Simulation summary

LaCuOS (space group P4/nmm) (single point on the r2SCAN geometry) was studied in HISS, where its theoretical smallest direct band-gap energy Eg,dir equals 3.39 eV. In the lab, LaCuOS (P4/nmm) shows an optical gap of 3.14 eV (tetragonal, direct).
Within mTASK, antifluorite Mg2Si (single point on the r2SCAN geometry) is found to have a theoretical smallest direct band-gap energy Eg,dir of 3.02 eV. In experiments on it, the smallest direct gap is 2.17 eV.
La2O2Te (space group I4/mmm) (single point on the r2SCAN geometry) was studied in an optimally tuned hybrid with spin-orbit coupling, where its theoretical smallest direct band-gap energy Eg,dir equals 3.22 eV.
Within r2SCANh, Cs2ZnGe3S8 (space group P21/c) (using the r2SCAN-rVV10 relaxed structure) (remark: it relaxed far from the starting structure) is found to have a theoretical smallest direct band-gap energy Eg,dir of 3.17 eV.
Within HISS, bixbyite-type Tm2S3 (single point on the r2SCAN geometry) (remark: 4f levels left out) is found to have a theoretical smallest direct band-gap energy Eg,dir of 3.65 eV.
Within r2SCANh, orthorhombic LaFeO3 (space group Pnma) (structure from r2SCAN with a Hubbard U correction) is found to have a theoretical smallest direct band-gap energy Eg,dir of 3.12 eV.
Within PBE0, barium manganese antimonide (BaMn2Sb2) (space group I4/mmm) is found to have a theoretical smallest direct band-gap energy Eg,dir of 1.74 eV. When it is measured, the band gap is 0.41 eV (tetragonal ThCr2Si2-type, four-probe electrical resistivity).
Within optB86b-vdW, NiSO4·H2O (space group C2/c) is found to have a theoretical smallest direct band-gap energy Eg,dir of 1.53 eV.
Hg2SO4 (space group P2/c) was studied in revTPSS, where its theoretical smallest direct band-gap energy Eg,dir equals 2.94 eV.
Hg3AsS4Br (space group P63mc) was studied in revTPSS, where its theoretical smallest direct band-gap energy Eg,dir equals 1.80 eV.
Within HSEsol, thallium bismuth sulfide (TlBiS2) (space group R-3m) is found to have a theoretical smallest direct band-gap energy Eg,dir of 0.70 eV. When TlBiS2 (R-3m) is measured, the band gap is 0.4 eV.
Within hybrid DFT (HSE06), rubidium gold iodide (RbAuI3) (space group C2/m) is found to have a theoretical smallest direct band-gap energy Eg,dir of 1.76 eV.
Within CAM-B3LYP, ZrSeS (space group P3m1) (using the r2SCAN-rVV10 relaxed structure) is found to have a theoretical smallest direct band-gap energy Eg,dir of 4.58 eV.
Within HSE06+D3, monoclinic Nd2Ti2O7 (space group P21) (remark: 4f levels left out) is found to have a theoretical smallest direct band-gap energy Eg,dir of 4.59 eV.
Ruddlesden-Popper Sr2TiO4 (single point on the r2SCAN geometry) was studied in an optimally tuned hybrid with spin-orbit coupling, where its theoretical smallest direct band-gap energy Eg,dir equals 4.20 eV.
Within G₀W₀@HSE06, cesium cadmium indium telluride (CsCdInTe3) (space group C2/c) (using the r2SCAN-rVV10 relaxed structure) is found to have a theoretical smallest direct band-gap energy Eg,dir of 2.72 eV. Experimentally, it has a band gap of 1.78 eV (direct).
Within HSE06+D3, mercury chloride (HgCl2) (space group Pnma) is found to have a theoretical smallest direct band-gap energy Eg,dir of 4.26 eV. When it is measured, the band gap is 4.4 eV.
Within r2SCANh, LiNO3 (space group R-3c) is found to have a theoretical smallest direct band-gap energy Eg,dir of 5.17 eV.
Within HSE06+D3, Ba3Tb2P4S16 (space group Pbcn) (remark: 4f levels left out) is found to have a theoretical smallest direct band-gap energy Eg,dir of 3.36 eV.
Tl3AsSe3 (space group R3m) was studied in HSE06, corrected for spin-orbit coupling, where its theoretical smallest direct band-gap energy Eg,dir equals 1.33 eV. Measurements on Tl3AsSe3 (R3m) find a band gap of 1.3 eV.
NbS2Cl2 (space group C2/m) was studied in r2SCAN+rVV10, where its theoretical smallest direct band-gap energy Eg,dir equals 1.64 eV.
Within PBE0, diaspore (AlO(OH)) (space group Pnma) is found to have a theoretical smallest direct band-gap energy Eg,dir of 8.41 eV.
inverse spinel CoGa2O4 (space group Imma) was studied in hybrid DFT (HSE06), where its theoretical smallest direct band-gap energy Eg,dir equals 2.62 eV.
Re2O7 (space group P212121) was studied in HSEsol, where its theoretical smallest direct band-gap energy Eg,dir equals 4.34 eV.